Calculated properties

At the SevenNet-l3i5 (machine-learned potential) level, Ga4Lu3InO12 (R3, no. 146) shows an energy of formation of -2.37 eV per atom.
When CsPbI3 (Pnma) is measured, the formation enthalpy is -538.9 kJ/mol, or -1.117 eV/atom (solution calorimetry in DMSO). At the PBE+D3(BJ) level, cubic perovskite CsPbI3 shows an energy of formation of -1.26 eV per atom.